ZnInGaTe₄ in C2, under biaxial strain of +1.5% in the (001) plane by r2SCAN => computed smallest direct gap 1.257 eV
ScSbSe3, sheet by PBEsol+SOC => computed smallest direct gap 1.097 eV
In₂NCl in Pmn2₁ by rev-vdW-DF2 => computed smallest direct gap 0.951 eV
NaAu₂N in P4/mmm by HSE06 => computed smallest direct gap 0.183 eV
TiSiN2O in Cc by HSEsol => computed smallest direct gap 3.655 eV
BiSbO₄ (bismuth antimonate) in Cmmm, lattice parameters set to BiVO₄ values by mBJ => computed smallest direct gap 2.937 eV
WSeTe in P-6m2, -0.75% biaxial strain in the (0001) plane by LDA => computed smallest direct gap 0.834 eV
GeSe (germanium selenide), freestanding sheet, lattice parameters set to GeS values by revPBE => computed smallest direct gap 1.414 eV
GeSiO4 in Fmmm, at 16 GPa by HSE06@PBE => computed smallest direct gap 6.602 eV
cubic SrF2 in Fm-3m, +1% biaxial strain in the (110) plane, other dimensions held by GW (G₀W₀@PBE) => computed smallest direct gap 10.22 eV
Pb₂MgSeTe₂ in I4mm by PBE => computed smallest direct gap 0.869 eV
Ge₂ZrTiO₆ in I4mm, pressurized to 10 GPa by PBE => computed smallest direct gap 2.239 eV
Ga3AlAs4 in P3m1, +0.75% uniaxial strain along [0001] by HSEsol => computed smallest direct gap 1.343 eV [experimental value: Ga0.75Al0.25As (alloy, F-43m): band gap 1.81 eV (film, 300 K, direct, reflectivity)]
Hf₃SnO₈ in Pm3̄m by HSE06@PBE => computed smallest direct gap 2.176 eV
SnSi₂O₆ in C222 by r2SCAN+D3(BJ) => computed smallest direct gap 3.977 eV
Sc₅In₂GaN₈ in Cm, uniaxial strain ε = +1.5% along [100] by RPBE => computed smallest direct gap 1.075 eV
YScInN₃ in P3m1 by HSE06 => computed smallest direct gap 3.194 eV
Sr₂PbTiO₆ in P4/mmm by PBE => computed smallest direct gap 0.778 eV
γ-MgH2 in Pbcn, started as Pca21 by vdW-DF => computed smallest direct gap 4.439 eV
CdZnTe₂ in P3m1 by PBEsol => computed smallest direct gap 0.786 eV
Ta2O5 in Pmmn, +1.5% uniaxial strain along [010] by HSE06@PBE (remark: doubtful: the cell may not be fully relaxed) => computed smallest direct gap 4.547 eV [experimental value: unstrained Ta2O5 (Amm2): band gap 4.0 eV (powder, diffuse reflectance)]
AlPO₄ (aluminium phosphate) in I4̄ by GW (G₀W₀@PBE) => computed smallest direct gap 8.954 eV
Ge₂SSe in Pmn2₁ by PBE => computed smallest direct gap 1.072 eV [experimental value: Ge2SSe (alloy, Pnma): smallest direct gap 1.38 eV (polarised absorption and photoreflectance)]
Sb₄S₂TeSeI₄ in Pm, +1.2% [010]/[100] shear strain by HSE06@PBE => computed smallest direct gap 1.649 eV
orthorhombic BTO, uniaxial strain ε = +3% along [010] by PBE0 => computed smallest direct gap 5.043 eV [experimental value: unstrained BaTiO3 (tetragonal, P4mm): smallest direct gap 3.13 eV (single crystal, 298 K, from k^2 extrapolation, optical absorption edge)]
InGaSSe, freestanding sheet, biaxial strain ε_∥ = +1.5% by HSE06@PBE => computed smallest direct gap 2.178 eV
h-boron nitride in P6₃/mmc, ε = -2.4% along [0001], all other strain components zero by PBE0@PBE => computed smallest direct gap 5.393 eV [experimental value: BN (hexagonal (h-BN), P63/mmc): smallest direct gap 6.4 eV (film, 300 K, photocurrent spectroscopy)]
PbTiO₃ (PTO) in Amm2 by GW (G₀W₀@PBE) => computed smallest direct gap 4.333 eV
CO₂ (carbon dioxide) in P6₄22 by PBE => computed smallest direct gap 6.110 eV
Ga₂PAs in P3m1, pressurized to 1.5 GPa by GW (G₀W₀@PBEsol) => computed smallest direct gap 1.595 eV [experimental value: GaP0.5As0.5 (alloy, F-43m): smallest direct gap 2.04 eV (polycrystal, 1e+17 carriers per cm³, 300 K, electroreflectance)]
Al₄SbAs₃ in P4̄3m by GW (G₀W₀@PBE) => computed smallest direct gap 1.290 eV
Al₃As₂Sb in P3m1, uniaxial strain ε = +0.75% along [11̄00] by PBE0@PBE => computed smallest direct gap 1.642 eV